Crystal  Space group  Case  Functional  Remark  Result  expt.
NiAs-type MgTe  P63/mmc  -  vdW-DF-cx  -  calculated maximum bandgap in the neighbourhood of the Fermi energy 0.993 eV; calculated E$_{gap}$ (HOMO-LUMO) 0.993 eV  MgTe (F-43m): band gap = 3.67 eV (2 K)
orthorhombic TeO$_{2}$  P2$_{1}$2$_{1}$2$_{1}$  substitutional Ni on the Te site ($\mathrm{Ni_{Te}}$), x_Ni = 12.5%  hybrid DFT (HSE06)  -  calculated maximum bandgap in the neighbourhood of the Fermi energy 2.874 eV; calculated E$_{gap}$ (HOMO-LUMO) 2.874 eV; net spin magnetisation per cell 2 μ_B; largest local spin magnetic moment μ$_{spin}$ 1.737 μ_B  undoped TeO2 (α, P41212): optical gap = 3.75 eV
GaAl6P4As3  Imm2  neutral As-on-P antisite (site 2 of 2), 28-atom cell  hybrid DFT (HSE06)  -  calculated maximum bandgap in the neighbourhood of the Fermi energy 1.810 eV; calculated E$_{gap}$ (HOMO-LUMO) 1.810 eV  -
monoclinic ScIn$_{3}$Ga$_{4}$N$_{8}$  Pm  substitutional C on the N site ($\mathrm{C_{N}}$) (site 8 of 8), 1 in every 16 substituted  hybrid DFT (HSE06)  -  calculated maximum bandgap in the neighbourhood of the Fermi energy 1.772 eV; calculated E$_{gap}$ (HOMO-LUMO) 0.000 eV  -
monoclinic GeSi$_{8}$C  Cm  neutral Ge-on-Si antisite defect ($\mathrm{Ge_{Si}}$) (site 3 of 8), 60-atom host supercell  hybrid DFT (HSE06)  -  calculated maximum bandgap in the neighbourhood of the Fermi energy 0.271 eV; calculated E$_{gap}$ (HOMO-LUMO) 0.271 eV  -
monoclinic Ga$_{2}$AlPAs$_{2}$  Cm  -  GW (G0W0@r2SCAN)  -  calculated maximum bandgap in the neighbourhood of the Fermi energy 1.871 eV; calculated E$_{gap}$ (HOMO-LUMO) 1.871 eV  -
zircon-type ScVO4  I41/amd  Zn substituting for V, 1 in 6  DD-r2SCANH  -  calculated maximum bandgap in the neighbourhood of the Fermi energy 3.047 eV; calculated E$_{gap}$ (HOMO-LUMO) 0.000 eV; net spin magnetisation per cell 1 μ_B; largest local spin magnetic moment μ$_{spin}$ 0.209 μ_B  undoped ScVO4 (I41/amd): optical gap = 3.49 eV (77 K, lowest band of the luminescence excitation spectrum)
TiS3  P21/m  Pd substituting for Ti, 1 in 8  DFT-LDA  -  calculated maximum bandgap in the neighbourhood of the Fermi energy 0.323 eV; calculated E$_{gap}$ (HOMO-LUMO) 0.323 eV  undoped TiS3 (P21/m): band gap = 0.9 eV (77 K, photocurrent spectroscopy)
monoclinic HfTiGe$_{2}$O$_{8}$  Pm  -  HISS+SOC  -  calculated maximum bandgap in the neighbourhood of the Fermi energy 4.553 eV; calculated E$_{gap}$ (HOMO-LUMO) 4.553 eV  -
rhombohedral In$_{3}$GaP$_{2}$As$_{2}$  R3m  -  r2SCAN+D3(BJ)  -  calculated maximum bandgap in the neighbourhood of the Fermi energy 0.380 eV; calculated E$_{gap}$ (HOMO-LUMO) 0.380 eV  -
triclinic Cd$_{5}$ZnS$_{2}$Te$_{4}$  P1  neutral S vacancy ($\mathrm{V_{S}}$) (next to 4 Cd), 24-atom host supercell  DD-RSH-CAM  -  calculated maximum bandgap in the neighbourhood of the Fermi energy 1.879 eV; calculated E$_{gap}$ (HOMO-LUMO) 1.879 eV  -
tetragonal Mg$_{7}$NiO$_{8}$  P4/mmm  neutral Mg vacancy ($\mathrm{V_{Mg}}$) (site 1 of 4), 32-atom host supercell  HISS  doubtful  calculated maximum bandgap in the neighbourhood of the Fermi energy 1.682 eV  -
triclinic HgGa$_{2}$Se$_{3}$Te  P1  neutral Te vacancy ($\mathrm{V_{Te}}$), 35-atom host supercell  DFT (r2SCAN)  -  calculated maximum bandgap in the neighbourhood of the Fermi energy 1.425 eV; calculated E$_{gap}$ (HOMO-LUMO) 1.425 eV  -
orthorhombic Zn$_{4}$S$_{2}$SeTe  Pmm2  neutral S-on-Te antisite defect ($\mathrm{S_{Te}}$), 32-atom host supercell  DFT (PBEsol)  -  calculated maximum bandgap in the neighbourhood of the Fermi energy 1.139 eV; calculated E$_{gap}$ (HOMO-LUMO) 1.139 eV  -
orthorhombic Ta$_{2}$O$_{5}$  Cmmm  -  PBEsol+U  -  calculated maximum bandgap in the neighbourhood of the Fermi energy 2.051 eV; calculated E$_{gap}$ (HOMO-LUMO) 2.051 eV  Ta2O5 (phase not stated): band gap = 4.2 eV (300 K)
monoclinic Ga$_{3}$Al$_{3}$N$_{5}$P  Cm  neutral Al vacancy ($\mathrm{V_{Al}}$) (next to 4 N), 36-atom host supercell  hybrid DFT (HSE06)  -  calculated maximum bandgap in the neighbourhood of the Fermi energy 0.880 eV; calculated E$_{gap}$ (HOMO-LUMO) 0.000 eV  -